Computed values

compound & space group & case & theory & remark & result & observed \\
\hline
ScGaN2 & C2/m & - & PET-OMAD-S (machine-learned potential) & - & heat of formation -1.08 eV atom⁻¹ & - \\
TaCu & Pm-3m & - & LAK & doubtful & mean density of states in a window of roughly ±0.2 eV centred on EF 0.254 states/eV per atom & - \\
Li2N2S3O3 & C2 & +2% strain along [100], no Poisson relaxation & r²SCAN & doubtful & harmonic mean of the directional hole effective masses 2.086 m_e & - \\
Sn3SiC4 & P-43m & - & RPBE & doubtful: the k-points may have missed a band edge, or a crossing of bands & electron band mass 0.58 m_e & - \\
TlCl & Fm-3m & under uniaxial strain of +2.25% in the [001] direction & PET-OMAD-S (machine-learned potential) & - & mean atomic volume 32.2 Å³ per atom & unstrained TlCl (Pm-3m): volume = 29.68 Å³/atom (diffraction) \\
Mo4S6SeTe & Pm & - & GLLB-SC & - & harmonic mean of the directional hole effective masses 0.899 m_e & - \\
WHfS4 & P-6m2 & +0.8% (0001) biaxial strain & rev-vdW-DF2 & - & calculated energy band gap 0.00 eV & - \\
Au3InSn4 & P-3m1 & -2.25% (11-20) biaxial strain & LDA & - & mean atomic volume 23.2 Å³ per atom & - \\